First-principles data

With DFT (PBEsol), we obtain for the (001) face of orthorhombic ScAsSe (Pnma) (4.5 Å film) an EA of 5.1 eV.

With r2SCAN+SOC, we obtain for a neutral Cu-on-Pt antisite in PtCu2Al (C2/m) (36-atom cell) an electronic DOS in a window of about ±0.4 eV centered on the Fermi energy of 0.300 states/eV per atom.

Calculations on 4H-SnS2 (P63mc) with ωB97X yield a theoretical largest energy gap near the Fermi level of 6.513 eV and a theoretical ε(lowest unoccupied) − ε(highest occupied) of 6.513 eV. When it is measured, the band gap is 2.22 eV (4-layer polytype, optical absorption).

Calculations on VNi8 (I4/mmm) with DFT (PBEsol) yield an electronic DOS in a window of about ±0.2 eV centered on the Fermi energy of 1.241 states/eV per atom, a spin polarization near the Fermi level of -29.80 %, a Hill shear modulus of 104.4 GPa, a Young's modulus E in the Hill approximation of 273.1 GPa, an elastic constant C11 of 404.5 GPa and an elastic constant C12 of 106.0 GPa.